DFT results

| Formula | Space group | Case | Functional | Result | experiment |
|---|---|---|---|---|---|
| AsInSeZn | R3m | - | MACE-MPA-0 (machine-learned potential) | elastic constant C44 18.71 GPa; Poisson's ratio (Hill average) 0.324; longitudinal speed of sound in a polycrystal 3.995 km/s; transverse speed of sound in a polycrystal 2.037 km/s; elastic Debye temperature 226.9 K | - |
| Nb2Pt | I4/mcm | - | DFT (r2SCAN) | density 11.90 g/cm³; mean distance to the nearest neighbour 2.702 Å; lattice constant a 6.391 Å; lattice constant c 5.204 Å; mean distance from the Pt site to its 10 nearest neighbours 2.721 Å | - |
| CaPdTe | P-6m2 | - | DFT-PBEsol | formation energy -1.07 eV/atom | - |
| Hg3GeSe4 | C2 | - | DFT (LDA) | hole mass (harmonic mean over directions) 0.690 m_e | - |
| Rh3W | Pm-3m | - | DFT (LDA) | volume 13.7 Å³/atom | Rh3W (P63/mmc): volume 14.00 Å³/atom (diffraction) |
| Ni3PdC | Pm-3m | - | N12 | lowest optical phonon at the zone centre (negative if imaginary) -60.65 cm⁻¹ | - |
| Cd3N2 (cadmium nitride) | C2/m | - | r2SCAN+D4 | formation energy 0.44 eV/atom | Cd3N2 (Sc2O3 type, Ia-3): formation enthalpy 38.6 kcal/mol (298 K) |
| PdF4 (palladium(IV) fluoride) | Fdd2 | +1.6% biaxial strain in the (001) plane | r2SCAN+D3(BJ)-ATM | lowest optical phonon at the zone centre (negative if imaginary) 64.64 cm⁻¹ | - |